Hf2CN [R-3m] was studied in PBEsol, where its lattice constant a equals 3.224 Å and its lattice constant c equals 15.79 Å.
AlIn5As5P [Pmm2] was studied in PBEsol, where its shear modulus (Hill average) equals 28.73 GPa, its Young's modulus (Hill average) equals 74.12 GPa, its highest zone-centre vibration of the computed cell equals 358.0 cm⁻¹, its energy of mixing from In5AlP6 and In5AlAs6 in the Pmm2 structure equals 2.623 meV/atom, its Poisson's ratio (Hill average) equals 0.290 and its Vickers hardness (empirical estimate) equals 4.338 GPa.
the Ga3In2AlAs6 (10-10) surface [P31m] (18.4-Å-thick slab) was studied in PBEsol+D3(BJ) (remark: doubtful: it includes the strain energy of another functional's geometry), where its surface energy equals 0.79 J/m².
In the lab, TiO2 (anatase, I41/amd) shows an ionisation energy of 7.3 eV (valence band maximum relative to vacuum). the titanium dioxide (010) surface [Pnma] (9.4-Å-thick slab) was studied in PBE, where its ionization potential equals 7.34 eV.
In experiments on SnNi3 (P63/mmc), the volume is 12.89 Å³/atom (diffraction). hexagonal SnNi3 was studied in SevenNet-l3i5 (machine-learned potential), where its volume equals 12.9 Å³ per atom.
the Zr2CN (110) surface [P4/mmm] (11.6-Å-thick slab) was studied in PBE, where its mean distance to the nearest neighbour equals 2.242 Å, its distance between the film's outermost nuclei equals 9.380 Å and its shortest distance between two atoms equals 2.148 Å.
the fcc palladium (001) surface (3.9-Å-thick slab) was studied in PBEsol, where its density of states within about 0.2 eV of the Fermi level equals 2.078 states/eV per atom.
A neutral Sb vacancy (site 2 of 2) in GeSb2Se4 [R3m] (28-atom cell, from the pure elements) was studied in optB88-vdW (remark: doubtful: it includes the strain energy of another functional's geometry), where its defect formation energy equals 0.83 eV.
Within RPBE+D3, Sn2SSe3 [P21/m] is found to have a calculated band gap of 0.80 eV.
Within rSCAN, Si on the P site (SiP) (next to 4 Ga) in AlGa5P6 [C222] (1 in every 12 substituted) (remark: doubtful: it includes the strain energy of another functional's geometry) is found to have a substitution energy of 2.08 eV.
Within r2SCAN, the Ni4Pd (10-11) surface [R-3m] (8.9-Å-thick slab) is found to have a density of states within about 0.2 eV of the Fermi level of 0.862 states/eV per atom, a spin polarisation near the Fermi level of -64.51 % and a largest spin moment on one atom of 1.022 μB.
Measurements on FeGaO3 (orthorhombic Pc2_1n, Pna21) find a saturation moment per atom of 0.09 μB (ceramic, 5 K, vibrating sample magnetometry). polar corundum FeGaO3 was studied in PBE+U (remark: not the ground state), where its net moment equals 1.00 μB per atom.
N on the O site (NO) (3-fold site) in ScHO2 [Cmc21] (25% N doping) was studied in B3LYP, where its calculated widest gap near the Fermi level equals 2.560 eV, its calculated gap between filled and empty levels equals 2.118 eV, its net spin moment of the cell equals 1 μB and its largest spin moment on one atom equals 0.234 μB.
CSi2 [P3m1] was studied in PET-OMat-S (machine-learned potential), where its volume equals 12.9 Å³ per atom.
Within PBEsol, PdPtSi2 [Pmn21] is found to have a lattice constant a of 3.539 Å, a lattice constant b of 5.561 Å, a lattice constant c of 6.007 Å, a density of 10.05 g/cm³, a mean distance to the nearest neighbour of 2.428 Å and a shortest distance between two atoms of 2.420 Å.
Measurements on SnSe2 (P-3m1) find a smallest direct gap of 1.62 eV (CdI2 type (C6), direct transition, optical absorption). 1T-SnSe2 [P-3m1] was studied in HSEsol, where its calculated smallest direct gap equals 1.450 eV.